We ran HSE06 hybrid DFT on beta-MnSe and found that its calculated band gap is 3.30 eV. Experiment gives MnSe (F-43m) a band gap of 3.4 eV (film).
When Hg6EuP16Se (P1, triclinic) is calculated with HSE06 hybrid DFT, the calculated band gap is 0.14 eV.
When TiAlBi5Si5O21 (P1, triclinic) (non-spin-polarized) is calculated with B3LYP, the calculated band gap is 4.50 eV.
We ran HSE06 hybrid DFT on Sr3Te2Br2 (R-3m, rhombohedral) and found that its calculated band gap is 2.99 eV.
We ran HSE06 hybrid DFT on Ca9H18TeO17 (Cm, monoclinic) and found that its calculated band gap is 4.35 eV.
When K2SeS4 (P212121, orthorhombic) is calculated with HSE06+D3, the calculated band gap is 2.46 eV.
We ran r2SCAN+rVV10 on Sb4Te3Se6 (P-3m1) and found that its calculated band gap is 0.35 eV.
We ran r2SCAN meta-GGA on KLaVO4 (P4/nmm) and found that its calculated band gap is 0.80 eV.